First-principles data

rock-salt silver chloride(0 0 1) slab in Fm-3m, t_film = 16.6 Å; DFT-LDA (remark: doubtful: it includes the strain energy of another functional's geometry); surface energy 0.44 J/m²
Hf2N2O in C2/c, (001) surface, 4.8 Å film; r²SCAN; calculated smallest direct gap 1.161 eV
scandium chloride in R-3, freestanding sheet, 1 layer thick; DFT-LDA (remark: doubtful); hole mass (harmonic mean over directions) 0.736 m_e
Ni3ZnO4 in R-3m, aluminum atom occupying a nickel lattice site (Al_Ni), 1 of 12 replaced; r²SCAN (remark: doubtful: it includes the strain energy of another functional's geometry); substitution energy -2.79 eV
HfTiGe2 in Amm2, (010) surface, 5.7 Å film; GGA-PBEsol; density of states within about 0.2 eV of the Fermi level 0.869 states/eV per atom
Pt2SSe2Te in P3m1; GGA-PBE (remark: doubtful); density of states within about 0.4 eV of the Fermi level 0.288 states/eV per atom
SrCaSTe in R3m, (11-20) surface, 11.0 Å film; GGA-PBEsol; electron affinity 2.66 eV
Al3GaO6 in R3, silicon atom occupying an aluminum lattice site (Si_Al) (site 1 of 3), 1 of 12 replaced; GGA-PBEsol; lattice constant a 4.848 Å; lattice constant c 13.14 Å; mean distance from the doped site to its 6 nearest neighbours 1.814 Å; change in volume per atom 0.807 %
rutile hafnium oxide(1 0 0) slab, t_film = 12.0 Å; r²SCAN; electron affinity 3.42 eV [experiment: HfO2 (phase not stated): electron affinity 2.7 eV]
Zn3HgS4(11-20) slab in P3m1, t_film = 5.8 Å; HSE06@PBE; ionization potential 6.77 eV
Ga6As5Sb in P1; r²SCAN; lattice constant a 4.065 Å; lattice constant b 7.039 Å; lattice constant c 10.75 Å
WSSe in P3m1, freestanding sheet, 1 layer thick; PBE+D3(BJ) (remark: doubtful); ionization potential 5.73 eV
cobalt disilicide, slab model of the (111) surface, approximately 12 Å thick, with V on the outermost Si sites; revPBE (remark: doubtful); density of states within about 0.2 eV of the Fermi level 0.435 states/eV per atom
sodium iron arsenide(1 0 0) slab in P4/nmm, t_film = 5.8 Å; WC (remark: doubtful); surface energy 1.13 J/m²
WTi3C2 in Ima2, neutral carbon vacancy (V_C) (next to 4 Ti and 2 W), 24-site supercell; r²SCAN; density of states within about 0.4 eV of the Fermi level 0.616 states/eV per atom
Mg4HgTe5(1 0 0) slab in I-4, t_film = 20.4 Å; RPBE; electron affinity 4.02 eV
zinc-blende AlAs in F-43m; GGA-PBE; volume 23.5 Å³ per atom [experiment: volume 22.67 Å³/atom (diffraction)]
BiRh2 in Fm-3m, germanium atom occupying a bismuth lattice site (Ge_Bi), 1 of 8 replaced; r²SCAN; density of states within about 0.4 eV of the Fermi level 0.536 states/eV per atom
rock-salt ZrN in Fm-3m, P substituting for N, 1 in 16; r²SCAN; lattice constant a 4.638 Å; mean distance from the doped site to its 6 nearest neighbours 2.448 Å; change in volume per atom 3.310 %
TaVS4 in Cmmm; GGA-PBEsol; net moment 0.09 μB per atom
Co2Hf in Fd-3m; RPBE (remark: doubtful); spin polarisation near the Fermi level -13.94 %; largest spin moment on one atom 0.291 μB
arsenopyrite iron arsenic sulfide(0 0 1) slab, t_film = 10.5 Å; PW91 (remark: doubtful: it includes the strain energy of another functional's geometry); surface energy 1.17 J/m²
monoclinic copper(II) fluoride(0 1 0) slab, t_film = 9.3 Å; GGA-PBEsol; surface energy 0.53 J/m²
B2 ruthenium aluminide in Pm-3m, gold atom occupying a ruthenium lattice site (Au_Ru), 1 of 16 replaced; r²SCAN; substitution energy -0.24 eV